Task: estimate the GGA-PBEsol result for BaPbF2ClI (Pm).
Answer: crystal density 6.173 g/cm3, nearest-neighbor distance averaged over all atoms 2.763 Å, a 8.058 Å, lattice parameter b 4.269 Å, lattice parameter c 8.521 Å and conventional unit cell angle β 90.22 °

Task: estimate the SevenNet-0 (machine-learned potential) result for a neutral O interstitial (O(i)) in Si11C (Cm) (36-atom cell, Si-rich).
Answer: formation energy -3.0 eV

Task: estimate the GGA-PBEsol result for a (010)-oriented SrSnS3 surface (Pnma) (3.9 Å film).
Answer: nearest-neighbor distance averaged over all atoms 2.487 Å, slab thickness between the outermost nuclei 3.123 Å and shortest interatomic distance d_min 2.354 Å

Q: What does revPBE give for a (10-10)-oriented Mg6SeTe5 surface (P-3m1) (7.1 Å film) (remark: doubtful: it includes the strain energy of another functional's geometry)?
A: The γ_surf is 0.6 J/m^2.

Task: estimate the PBEsol+D3 result for a (100)-oriented Ga3PAs2 surface (I-4m2) (4.0 Å film).
Answer: γ_surf 0.8 J/m^2

Q: What does SCAN give for Li2Ga (Cmcm)?
A: The mean density of states in a window of roughly ±0.2 eV centred on EF is 0.228 states/eV per atom.

Q: What does GGA-PBE give for an ultrathin sheet of ZrSn2Se3S3?
A: The hole conductivity effective mass (directional harmonic mean) is 0.328 m₀.

Q: What does GGA-PBE give for a (010)-oriented PtNiSi2 surface (Pmc21) (5.9 Å film)?
A: The γ_surf is 1.9 J/m^2.

Q: What does MACE-MPA-0 (machine-learned potential) give for ScInGa4Al6N12 (P1)?
A: The formation enthalpy is -1.0 eV per atom.

Q: What does GGA-PBEsol give for a neutral W vacancy (V(W)) in WMoSe3Te (P3m1) (24-atom cell, from the pure elements) (remark: doubtful: it includes the strain energy of another functional's geometry)?
A: The formation energy is 3.1 eV.

Task: estimate the revPBE result for InAlBN3 (Cm) (remark: doubtful: it includes the strain energy of another functional's geometry).
Answer: formation enthalpy -0.5 eV per atom

Q: What does GGA-PBE give for a (0001)-oriented hexagonal close-packed zirconium surface (7.8 Å film)?
A: The mean density of states in a window of roughly ±0.2 eV centred on EF is 1.761 states/eV per atom.

Task: estimate the GGA-PBEsol result for a neutral O vacancy (V(O)) (next to 2 Ge and 1 Ti) in TiGeO4 (Cmmm) (24-atom cell).
Answer: average outward relaxation of the first-neighbor shell around the defect 0.013 Å and max. displacement of host atoms 0.136 Å

Q: What does GGA-PBEsol give for Hf2TaC3 (Immm)?
A: The cell volume per atom is 12 Å³ per atom.

Task: estimate the r²SCAN+D3(BJ) result for an ultrathin sheet of 4H-plumbous iodide (3 layers).
Answer: theoretical energy gap 2.8 eV
In the lab, PbI2 (P63mc) shows an optical gap of 2.58 eV (nanostructure, 3 layers, 3 nm, 4 K, exciton photoluminescence peak wavelength).

Q: What does GGA-PBEsol give for GaBAs2 (R3m)?
A: The a is 3.690 Å, the lattice parameter c is 18.48 Å, the crystal density is 5.266 g/cm3, the nearest-neighbor distance averaged over all atoms is 2.177 Å and the shortest interatomic distance d_min is 2.064 Å.